Calculated properties

crystal & symmetry & system & lab value & method & remark & result \\
\hline
Rb$_{2}$Se$_{2}$O$_{5}$ & #1 & - & - & HSE06+D3 & - & theoretical band gap 4.99 eV \\
CuAlSnSe4 & I-4 & - & - & HSE & - & formation energy -0.63 eV/atom \\
Mn$_{4}$Zr$_{3}$Ge$_{4}$ & #71 & - & - & r²SCAN, quasi-harmonic to first order & - & mean linear thermal expansion at 300 K by r2SCAN 10.9 10⁻⁶/K; mean linear thermal expansion from 300 to 1000 K by r2SCAN 11.4 10⁻⁶/K; mean Grüneisen parameter at 300 K by r2SCAN 1.51; thermal pressure coefficient at 300 K by r2SCAN 3.53 MPa/K \\
Pb2OSe & P4/nmm & - & - & G0W0 with spin-orbit coupling & - & theoretical band gap 1.36 eV \\
Pb$_{3}$CaTe$_{4}$ & #166 & temperature: 600, bands: hse06, carriers: holes, doping: 19 & - & AMSET without the carriers' screening of phonons (r²SCAN's bands fitted to HSE06's, with spin-orbit coupling) & - & Seebeck coefficient with 10¹⁹ holes per cm³ at 600 K by AMSET 170 μV/K; peak power factor with holes at 600 K by AMSET 2.6 μW/(cm K²); peak power factor with holes at 600 K by AMSET along the best axis 5.4 μW/(cm K²); ratio of the best axis's peak power factor with holes at 600 K by AMSET to the worst axis's at that doping 1.0; peak figure of merit with holes at 600 K for an assumed lattice 0.15 \\
GaPrTe$_{2}$ & #11 & - & - & HSE & 4f levels left out & theoretical least direct gap 1.38 eV \\
Al$_{6}$Fe$_{5}$ & #139 & - & - & r²SCAN & - & width of the hyperbolic range of photon energy 0.21 eV; chroma C* 4; lightness L* 73; redness a* 2; yellowness b* 3; least plasma energy over polarisations 0.69 eV \\
In$_{2}$NbTi$_{3}$N$_{2}$ & #156 & - & - & r²SCAN+DMFT at 600 K with no U on the anions, paramagnetic, from the conductivity under 0.5 eV & - & plasma energy of the conductivity under 0.5 eV by DMFT 4.09 eV \\
ordered MoAs$_{1.5}$P$_{0.5}$ & #8 & gap: HSE06, wavelength: 365, period: 100, width: 30, height: 200 & - & Meep, on r²SCAN & - & wire grid's transmittance at 365 nm 44 % \\
Ti$_{6}$ON$_{5}$ (1 0 $\bar{1}$) surface & #12 & - & - & r²SCAN & - & work function 2.58 eV \\
MnGa2 & P4/mmm & - & - & r²SCAN, from the optical spectrum & - & plasma energy of the free electrons 4.13 eV \\
TaZn$_{2}$N$_{3}$ & #36 & - & TaZn2N3 (alloy, P63mc): band gap = 2.4 eV (film, UV-Vis absorption) & HSE & - & theoretical least direct gap 0.67 eV; theoretical band gap with spin-orbit coupling 0.00 eV; density 7.03 g/cm³; energy above competing phases 233 meV/atom \\
Be$_{3}$ZnSe$_{4}$ & #215 & - & - & r²SCAN & - & density 4.57 g/cm³; energy above competing phases 25 meV/atom; cohesive energy 3.76 eV/atom \\
glaserite-type Ru$_{2}$NaRb$_{3}$O$_{8}$ & - & - & - & HSE06 with spin-orbit coupling where it matters, averaged at 300 K, over all directions & without spin-orbit coupling & mean hole mass in HSE06 21.66 mₑ \\
BeHgS$_{2}$ & #122 & - & - & HSEsol & without LO-TO splitting & highest zone-center phonon frequency 548 cm-1 \\
PdRb$_{2}$P$_{2}$ & #63 & - & - & r²SCAN & - & density 3.89 g/cm³; energy above competing phases -94 meV/atom; cohesive energy 3.10 eV/atom \\